Simulation summary

compound & symmetry & system & theory & calculated smallest direct gap [eV] & measured \\
\hline
3R-tungsten(IV) sulfide & - & - & HSE06+D3(BJ) & 2.328 & smallest direct gap 2.06 eV (3R, 77 K, A exciton transition energy, exciton binding not added) \\
UN2 & Fm-3m & (111) surface, 15.1 Å film & r²SCAN & 1.026 & - \\
CsPbCl2Br & P4/mbm & (101) surface, 9.4 Å film & N12-SX & 4.097 & bulk CsPbCl2Br (alloy, Pnma): band gap 2.88 eV \\
Ca5ZnO6 & C2/m & - & HSE & 5.132 & - \\